First-principles data

Within DFT (r2SCAN), TaNb<sub>3</sub>S<sub>8</sub> (P-6m2, hexagonal) (remark: doubtful: it includes the strain energy of another functional's geometry) is found to have a ΔE<sub>f</sub> of -1.2 eV/atom.
Ag<sub>2</sub>TaAsO<sub>6</sub> (R-3, rhombohedral) was studied in DFT-PBEsol, where its calculated energy gap equals 1.3 eV.
RuCoSnAl (P4mm, tetragonal) (+2% equibiaxial strain in (001)) was studied in DFT-PBE, where its net magnetic moment μ equals 0.1 Bohr magnetons per atom.
Within PW91, MoSiC<sub>2</sub> (P6<sub>3</sub>mc, hexagonal) is found to have a mean density of states in a window of roughly ±0.2 eV centred on E<sub>F</sub> of 0.356 states/eV per atom.
Within DFT-PBE, a sheet of CrNbS<sub>4</sub> is found to have a net magnetic moment μ of 0.2 Bohr magnetons per atom.
Within DFT-PBEsol, Sn<sub>3</sub>C<sub>2</sub>Ge (Imm2, orthorhombic) is found to have a V/N of 19 A^3/atom.
Measurements on unstrained Pt3Ag (Pm-3m) find a volume of 14.83 Å³/atom (diffraction). Pt3Ag (Cmmm) (-0.5% uniaxial strain along [001]) was studied in DFT-PBEsol, where its V/N equals 15 A^3/atom.
Within SCAN, HfZrTi<sub>2</sub>Te<sub>8</sub> (P2/m, monoclinic) (remark: doubtful: it includes the strain energy of another functional's geometry) is found to have a ΔE<sub>f</sub> of -0.8 eV/atom.
Cd<sub>2</sub>Zn<sub>3</sub>S<sub>4</sub>Se (R3m, rhombohedral) (-1.2% equibiaxial strain in (0001)) was studied in DFT-PBEsol, where its V/N equals 22 A^3/atom.
Within DFT (LDA), h-boron nitride (P6<sub>3</sub>/mmc, hexagonal) (remark: doubtful) is found to have a hole conductivity effective mass (directional harmonic mean) of 0.939 m₀.
Li<sub>2</sub>Nb<sub>3</sub>S<sub>6</sub>Te (Amm2, orthorhombic) was studied in PET-OMAD-S (machine-learned potential) (remark: without LO-TO splitting), where its top zone-centre optical mode equals 423 cm⁻¹.
Within PET-OMAD-S (machine-learned potential), zinc-blende gallium(III) antimonide (under uniaxial strain of -1.5% in the [111] direction) is found to have an E<sub>strain</sub> of 1.719 meV/atom and a tension-positive uniaxial stress of -1.274 GPa.
Mg<sub>3</sub>PAs (Cmme, orthorhombic) (under uniaxial strain of +2.4% in the [001] direction) was studied in PET-OMAD-S+D3(BJ) (machine-learned potential), where its V/N equals 22 A^3/atom.
Within PET-OMat-S (machine-learned potential), PbZrO2Se (P4/mmm) (at 5 GPa) is found to have a V/N of 18 A^3/atom.
Within rigid-ion Morse (force field), MgZn<sub>5</sub>O<sub>6</sub> (R3, rhombohedral) (-3% equibiaxial strain in (10-10)) is found to have an E<sub>strain</sub> of 7.932 meV/atom and a ⟨σ<sub>∥</sub>⟩ (tension positive) of -3.155 GPa.
Within DFT-PBE, GaAl (R-3m, rhombohedral) (+1.5% equibiaxial strain in (10-10)) is found to have a mean density of states in a window of roughly ±0.2 eV centred on E<sub>F</sub> of 0.413 states/eV per atom.
Ta<sub>2</sub>AsP (P-6m2, hexagonal) was studied in DFT-PBEsol, where its ΔE<sub>f</sub> equals -0.8 eV/atom.
Within PBE+D3, Cd<sub>5</sub>S<sub>4</sub>Se (R3m, rhombohedral) (-0.8% equibiaxial strain in (10-10)) is found to have an effective mass of electrons of 0.11 m₀.
Al<sub>4</sub>P<sub>2</sub>AsSb (Pmm2, orthorhombic) (1.5 GPa) was studied in GFN1-xTB (tight binding), where its V/N equals 22 A^3/atom.
HfSiC<sub>2</sub> (R3m, rhombohedral) was studied in HSE06@PBE, where its calculated energy gap equals 2.1 eV.
Within hybrid DFT (HSE06), a sheet of TiS2 is found to have a CBM depth below vacuum of 5.5 eV.
HfTaSe<sub>4</sub> (C2/m, monoclinic) (-3% equibiaxial strain in (001)) was studied in PBE+D3(BJ), where its maximum first-shell bond length around hafnium equals 2.649 Å and its out-of-plane strain normal to (001) equals 1.762 %.
ZrHf3O8 (Pmmm) was studied in DFT (r2SCAN) (remark: doubtful: it includes the strain energy of another functional's geometry), where its ΔE<sub>f</sub> equals -3.9 eV/atom.
Within DFT (LDA), Cd<sub>4</sub>SeTe<sub>3</sub> (Cm, monoclinic) is found to have a calculated direct band gap of 0.369 eV.
Sr<sub>3</sub>AlAs<sub>3</sub> (Cmce, orthorhombic) was studied in DFT (r2SCAN), where its hole conductivity effective mass (directional harmonic mean) equals 0.539 m₀.
Within DFT-PBE, RuCo2NiSi4 (R-3m) (-2.4% uniaxial strain along [11-20]) is found to have a V/N of 11 A^3/atom.
Within DFT-PBE, La<sub>2</sub>RuAlO<sub>6</sub> (P4/mmm, tetragonal) is found to have a D<sub>calc</sub> of 7.063 g/cm3, an average nearest-neighbour interatomic distance of 2.067 Å, a lattice parameter along the a axis of 5.539 Å, a lattice constant c of 3.846 Å and an average nearest-neighbor distance at the 6-coordinate Ru site of 1.997 Å.
SnSiO<sub>4</sub> (P2, monoclinic) (+2% biaxial strain in (001), no Poisson relaxation) was studied in DFT-PBE, where its E<sub>strain</sub> equals 1.485 meV/atom and its ⟨σ<sub>∥</sub>⟩ (tension positive) equals 1.068 GPa.
Within DFT (LDA), ZnSiN2 (P3m1) (at 5 GPa) is found to have a V/N of 10 A^3/atom.
Within DFT (LDA), Hg<sub>3</sub>SiTe (Pmmm, orthorhombic) (remark: without LO-TO splitting) is found to have a top zone-centre optical mode of 274 cm⁻¹.
A sheet of W<sub>2</sub>SeS<sub>3</sub> was studied in DFT-PBEsol (remark: doubtful), where its valence band maximum below the vacuum level equals 5.3 eV.
Al<sub>2</sub>Ge<sub>4</sub>O<sub>11</sub> (P-1, triclinic) (under uniaxial strain of -0.5% in the [010] direction) was studied in r2SCAN+D3(BJ), where its hole conductivity effective mass (directional harmonic mean) equals 3.237 m₀, its E<sub>strain</sub> equals 0.141 meV/atom and its tension-positive uniaxial stress equals -0.502 GPa.